Calculated properties

formula	symmetry	case	functional	remark	result	measured
BaCuSbSe3	#11	-	vdW-DF3-opt1	doubtful: it includes the strain energy of another functional's geometry	heat of formation -0.84 eV/atom	-
distrontium cuprate	#71	-1% uniaxial strain parallel to [001]	DFT (r2SCAN)	without LO-TO splitting	ω_max(Γ) 513 cm⁻¹	-
C54 titanium digermanide	-	-	SOGGA	-	heat of formation -0.59 eV/atom	-
MgNi2Al	P4/mmm	-	PET-OMAD-S (machine-learned potential)	without LO-TO splitting	ω_max(Γ) 357 cm⁻¹	-
Mg2NF	#166	-	DFT (PBEsol)	-	volume 11.1 Å³/atom	Mg2NF (I41/amd): volume = 11.00 Å³/atom (diffraction)
hexagonal niobium diboride	-	shear strain of +1.2% between the [11-20] and [0001] directions	MACE-MPA-0 (machine-learned potential)	without LO-TO splitting	ω_max(Γ) 759 cm⁻¹	-
aluminum nitride	#225	-	optPBE-vdW	-	volume 8.5 Å³/atom	AlN (P63mc): volume = 10.43 Å³/atom (diffraction)
In2ZrN2	#166	-	r2SCAN+D3(BJ)	-	crystallographic density Dx 6.642 g/cm³; ⟨dNN⟩ 2.356 Å; a 3.274 Å; lattice parameter c 28.20 Å; In-site bond length averaged over the 3 nearest neighbours 2.549 Å	-
K2NaZnF6	#225	-	DFT (r2SCAN)	-	a 8.253 Å; crystallographic density Dx 3.315 g/cm³; ⟨dNN⟩ 2.155 Å	-
Ca2ZnTe3	#182	-	HSE12	doubtful: the cell and its end members may not have kept one structure	CaTe–ZnTe mixing energy (P63/mmc endmembers as reference) 78.62 meV/atom	-
TaNi5	#65	-0.75% biaxial strain parallel to (001)	mBEEF	-	DOS within ~0.2 eV of EF 0.827 states/eV per atom	-
BaMgAg2V2O8	P-3	-	DFT (r2SCAN)	-	computed band gap 3.26 eV	-
V3S2Se3Te	#8	-	r2SCAN+D3(BJ)	-	highest spin magnetic moment among all atomic sites 1.065 μ_B	-
tantalum phosphide	#109	+0.8% biaxial strain parallel to (001)	DFT (r2SCAN)	-	volume 15.9 Å³/atom	-
Rh3NiGa2	#10	using the Rh3PtGa2 cell parameters	optPBE-vdW	-	DOS within ~0.2 eV of EF 1.009 states/eV per atom; spin polarisation of the electronic states near the Fermi level -6.98 %; highest spin magnetic moment among all atomic sites 0.204 μ_B	-
CuPd	#156	using the RhPd cell parameters	DFT (PBEsol)	-	DOS within ~0.2 eV of EF 0.620 states/eV per atom; avg. Fermi velocity vF 5.232 10⁵ m/s; direction-averaged ωp 6.239 eV; in-plane Drude plasma frequency 6.706 eV; free-carrier plasma energy in the c direction 5.178 eV; ρ0λ averaged over transport directions 8.078 10⁻¹⁶ Ω m²	-